Computed values

With PET-MAD-S 1.6 (machine-learned potential), we obtain for sodium indium fluoride (NaInF4) (#166) a ΔHf of -2.9 eV per atom.
Calculations on hafnium zirconium carbide (HfZrC2) (#123) with PBE yield a bulk resistivity × MFP, c direction of 28.65 10⁻¹⁶ Ω m².
With r2SCAN, we obtain for CdSn5O6 (Cmm2) (remark: doubtful: it includes the strain energy of another functional's geometry) a ΔHf of -1.3 eV per atom.
Calculations on Al1 B7 N8 (#44) (P = 6 GPa) with PBE+D3(BJ) yield a volume of 8 Å³ per atom.
With PBE+D3(BJ), we obtain for 3R-niobium(IV) selenide (-4.5% (0001) biaxial strain) a lattice strain perpendicular to the (0001) planes of 1.665 %.
Calculations on spinel CuCrTiS4 (#74) (+1% (100) biaxial strain, out-of-plane dimension fixed) with r2SCAN yield an average nearest-neighbour interatomic distance of 2.321 Å, a minimum first-shell coordination distance d_min of Cu of 2.273 Å and a largest Cu–ligand distance in the first coordination shell of 2.281 Å.
With PBE, we obtain for PtAg (Pm-3m) a volume of 17 Å³ per atom.
With PBEsol, we obtain for 3R-La2Ni7 (-2% (0001) biaxial strain) a lattice strain perpendicular to the (0001) planes of 1.782 %.
Calculations on cesium iron indium fluoride (CsFeInF6) (#74) with r2SCAN yield a largest local spin magnetic moment μ_spin of 3.690 Bohr magnetons.
With PET-OMat-S (machine-learned potential), we obtain for hafnium titanium nitride (HfTiN2) (#123) a volume of 11 Å³ per atom.
Measurements on ZrO2 (P42/nmc) find a highest zone-centre phonon of 648 cm⁻¹ (tetragonal, powder, Raman spectroscopy). With PET-OMat-S+D3(BJ) (machine-learned potential), we obtain for ZrO2 (P42/nmc) (remark: without LO-TO splitting) a top zone-centre optical mode of 635 1/cm.
With PBEsol, we obtain for the Ni-Cu compound NiCu5 (#12) (-2.25% (001) biaxial strain) a lattice parameter a of 4.241 Å, a b of 7.358 Å, a lattice constant c of 4.382 Å, a density of 9.630 g cm⁻³, an average nearest-neighbour interatomic distance of 2.445 Å and a minimum first-shell coordination distance d_min of Ni of 2.450 Å.
With MACE-MPA-0 (machine-learned potential), we obtain for Sr2RuSnO6 (P4/mmm) a wavenumber of the lowest-lying optical phonon at the Brillouin zone centre (negative if imaginary) of 45.18 1/cm.
With PBE, we obtain for Co6B2Sn5 (P-62m) a largest local spin magnetic moment μ_spin of 0.000 Bohr magnetons.
In the lab, unstrained CdTe (F-43m) shows a volume of 34.01 Å³/atom (diffraction). With PBE+D3(BJ), we obtain for sphalerite-type cadmium(II) telluride (-1.2% (001) biaxial strain) a volume of 35 Å³ per atom.
Calculations on HgZnTe2 (P3m1) with PBE0 yield a computed direct band gap of 1.269 eV.